First-principles data

formula	space group	case	functional	remark	result	experiment
GaIn2O6Sc	R3	-	DFT-PBEsol	-	shear modulus (Hill average) 70.13 GPa; Young's modulus (Hill average) 186.3 GPa; elastic constant C11 304.4 GPa; elastic constant C12 161.4 GPa; elastic constant C13 119.2 GPa	-
cubic O3W	-	-1.5% [110] uniaxial strain, lateral dimensions fixed	DFT-PBEsol	doubtful	lowest optical phonon at the zone centre (negative if imaginary) -308.0 cm⁻¹	-
Si	I-43m	uniaxial [001] strain of +1.2%	DFT-PBE	-	energy relative to the unstrained cell 1.225 meV/atom; uniaxial stress, positive in tension 1.506 GPa	-
LuNi4P2	P4_2/mnm	-	DFT-PBE	-	lattice constant a 7.024 Å; lattice constant c 3.580 Å	a = 7.047, c = 3.583 Å (powder X-ray diffraction)
Ga3InSe4	P3m1	uniaxial [11-20] strain of -0.75%	PET-OMat-S+D3(BJ) (machine-learned potential)	-	volume 25 Å³/atom	-
BiSb3Se3Te3	R3m	(001) biaxial strain, ε = +0.8%	PBE+D3(BJ)	-	strain normal to the (001) plane -0.915 %	-
AlCrCuIn	P4mm	-	DFT-PBE	not the ground state	density 6.860 g/cm³; mean distance to the nearest neighbour 2.669 Å; lattice constant a 3.017 Å; lattice constant c 6.845 Å; mean distance from the Cr site to its 13 nearest neighbours 2.845 Å	-
CdNiO2	R-3m	-	DFT-PBEsol	-	lattice constant a 3.120 Å; lattice constant c 15.40 Å; density 7.795 g/cm³; mean distance to the nearest neighbour 2.159 Å	-
B20 CoSi	P2_13	-	DFT-PBEsol	-	volume 11 Å³/atom	-
Sb6Se5Te	P3m1	-	PBE+D3(BJ)	-	formation energy -0.2 eV/atom	-
Ru2Si	Pnma	(100) biaxial strain, ε = +2%	DFT-r2SCAN	-	lattice constant a 5.169 Å; lattice constant b 4.087 Å; lattice constant c 7.536 Å; density 9.604 g/cm³; mean distance to the nearest neighbour 2.464 Å; shortest distance from Ru to its first shell of neighbours 2.461 Å	unstrained Ru2Si (Pnma): density 9.749 g/cm³ (X-ray)
orthorhombic CaTiO3	Pnma	-	DFT-PBE	-	volume 11 Å³/atom	volume 11.18 Å³/atom (diffraction)
Te	Pm-3m	-	SevenNet-0 (machine-learned potential)	-	elastic Debye temperature 105.3 K	Te (P3121): Debye temperature 152 K (calorimetric, limit T to 0 K)
ClO8Pb2Se2V	P2_1	-	PET-OMat-S (machine-learned potential)	-	volume 17 Å³/atom	volume 15.75 Å³/atom (293 K, diffraction)
cubic K2SnCl6	Fm-3m	-	PET-OMat-S (machine-learned potential)	-	formation energy -1.6 eV/atom	formation enthalpy -1518 kJ/mol (single crystal, 298 K)
beta1-NiZn	P4/mmm	-	DFT-PBEsol	-	bulk modulus 172 GPa	-
Cs2PbSnCl6	P4/mmm	-	PET-OMat-S (machine-learned potential)	-	elastic constant C44 5.37 GPa	-
As2GePb	R3m	-	PBE+D3(BJ)	-	density of states within about 0.2 eV of the Fermi level 0.164 states/eV per atom; mean Fermi velocity 3.474 10⁵ m/s	-
LiS4Zr2	C2/m	-	PET-OMat-S (machine-learned potential)	-	formation energy -1.6 eV/atom	-
B2Re	Pmmn	-	DFT-PBE	doubtful: it includes the strain energy of another functional's geometry	formation energy -0.4 eV/atom	-
SnGe	F-43m	-	DFT (LDA)	doubtful	density of states within about 0.2 eV of the Fermi level 0.037 states/eV per atom	-
InN4Sc3	P2_1/m	uniaxial [100] strain of +0.75%	DFT (LDA)	-	calculated band gap 0.8 eV	-
AlBaLaO4	I4mm	-	DFT-PBEsol	-	bulk modulus 147 GPa	-
FeMn6Ni7	P4/mmm	-	MEAM (force field)	-	volume 12 Å³/atom	-
SnWO5	Pm	+1.8% shear strain between [100] and [010]	DFT-PBE	doubtful: the cells may differ in a second way, such as a distortion that only some of them made, so their differences needn't come from the stated change	mean electron effective mass 0.56 m_e	-
CuZr	Cm	-	PET-OMat-S (machine-learned potential)	-	volume 17 Å³/atom	-
CoSi4Zr	Amm2	-	DFT (LDA)	doubtful: it includes the strain energy of another functional's geometry	formation energy -0.4 eV/atom	-
Ba2O9SrTi3	Cmmm	(001) biaxial strain, ε = +1%	DFT-PBEsol	-	lattice constant a 5.641 Å; lattice constant b 16.91 Å; lattice constant c 3.921 Å; density 5.772 g/cm³; mean distance to the nearest neighbour 2.138 Å; shortest distance from Ba to its first shell of neighbours 2.794 Å	-
NaLaTi2O6	P4/mmm	-	DFT-PBE	doubtful	hole mass (harmonic mean over directions) 1.267 m_e	-
Co3IrSi4	R3	-	DFT-PBEsol	-	lattice constant a 6.333 Å; lattice constant c 7.787 Å; density 8.864 g/cm³; mean distance to the nearest neighbour 2.324 Å	-
N4WZn3	P2_1	-	MACE-MPA-0 (machine-learned potential)	-	bulk modulus 96 GPa	-
Sn2P	I41/amd	+2.25% biaxial strain in the (001) plane, other dimensions held	DFT-r2SCAN	-	density of states within about 0.2 eV of the Fermi level 0.362 states/eV per atom	-